First-principles data

Compound & Space group & System & Method & Remark & Result & experiment \\
\hline
trigonal Zn4Be4S7Se & P3m1 & - & PET-OMat-S (machine-learned potential) & - & bulk modulus B_0 75 GPa & - \\
MgCO3 & P321 & +1% uniaxial strain along [0001] & GGA-PBEsol & - & lowest q = 0 optical phonon frequency ν_opt (minus sign if imaginary) 125.0 cm^-1; lattice thermal conductivity (κ_xx + κ_yy + κ_zz)/3 at 300 K 8.617 W/m-K; lattice thermal conductivity κ_⊥ (normal to c) at 300 K 9.057 W/m-K; lattice thermal conductivity κ_L along c at 300 K 7.737 W/m-K; average κ_L at 300 K (isotopically pure) 8.701 W/m-K & MgCO3 (R-3c): thermal conductivity 7.95 W/(m K) (polycrystal, 99% dense, 308 K, measured on a machined disk); unstrained MgCO3 (magnesite, R-3c): thermal conductivity 5.83 W/(m K) \\
Ag3SbSe3 & R3c & - & GGA-PBEsol & - & V/N 23.2 Å³ per atom & - \\
orthorhombic Sr3SiO & Imma & - & r²SCAN & - & electron band mass 0.13 m0 & - \\
cubic Cu2Ge & Fm-3m & - & MS0 & - & density of states N(E) averaged over approximately E_F ± 0.2 eV 0.361 states/eV per atom; average electron speed at the Fermi level 10.90 10⁵ m/s & - \\
monoclinic AgKO2 & C2/c & (001) biaxial strain, ε = +1.5% & r2SCAN+D4 & - & lowest q = 0 optical phonon frequency ν_opt (minus sign if imaginary) 97.28 cm^-1; orientationally averaged electronic relative permittivity ε_r,∞ 3.737; static refractive index n(0) averaged over directions 1.933 & - \\
tetragonal Co2NiCu5 & I4/mmm & - & PET-OMat-S (machine-learned potential) & - & bulk modulus B_0 158 GPa & - \\
trigonal WVNb & P-3m1 & [0001], [1-100] shear strain component = +5.4% & HSE & - & theoretical E_g 0.00 eV & - \\
rhombohedral GaCuPdBa & R3m & (0001) biaxial strain, ε = +3% & TM & - & V/N 23.7 Å³ per atom & - \\
trigonal Mo2Ti2S5Te3 & P3m1 & - & rVV10 & without LO-TO splitting & ω_max(Γ) 405 cm^-1 & - \\
Ag2CuAuSb2 & P-4m2 & - & vdW-DF-cx & - & V/N 20.0 Å³ per atom & - \\
CuInSe2 & P-4m2 & - & revPBE0 & - & theoretical E_g 1.35 eV & CuInSe2 (chalcopyrite, I-42d): band gap 1.02 eV (approximate) \\
monoclinic AlIn2N3 & Pm & - & HISS & - & theoretical E_g 2.33 eV & - \\
CsBiSeTe & R3m & - & mBEEF & - & V/N 38.3 Å³ per atom & - \\
rhombohedral Sb2B3P4As & R3m & - & r²SCAN & - & E_f 0.10 eV/atom & - \\
triclinic C2BrNO & P-1 & - & rVV10 & - & lowest q = 0 optical phonon frequency ν_opt (minus sign if imaginary) 39.14 cm^-1 & - \\
rhombohedral FeB2 & R-3m & - & vdW-DF-cx & doubtful: it includes the strain energy of another functional's geometry & E_f -0.22 eV/atom & - \\
tetragonal MoCs2F5 & P4/mmm & (001) biaxial strain, ε = +1.5% & GGA-PBEsol & not the ground state & V/N 23.0 Å³ per atom & - \\
tetragonal NiNb & P4/mmm & - & DFT-LDA & - & bulk modulus B_0 225 GPa & - \\
cubic AlGaPd & F-43m & - & SevenNet-0 (machine-learned potential) & without LO-TO splitting & ω_max(Γ) 227 cm^-1 & - \\
Cd2Sb2O7 & Fd-3m & - & GGA-PBEsol & without LO-TO splitting & ω_max(Γ) 797 cm^-1 & - \\
Ba2HfSe4 & I4/mmm & +0.5% biaxial strain in the (001) plane & GGA-PBEsol & - & lowest q = 0 optical phonon frequency ν_opt (minus sign if imaginary) -28.56 cm^-1 & - \\
rhombohedral Zn3Cd4S5Te2 & R3m & P = 3 GPa & r²SCAN & - & dilatation ΔV/V -4.728 % & - \\
orthorhombic In3Sc5N8 & Immm & - & PET-OMAD-S (machine-learned potential) & - & modulus of rigidity (Hill average) 122.5 GPa; E_VRH 301.9 GPa; Hill-averaged Poisson ratio 0.232; aggregate compressional wave velocity V_P 7.622 km s⁻¹; S-wave velocity of the polycrystalline material 4.503 km s⁻¹; θ_D from the mean sound velocity 654.2 K & - \\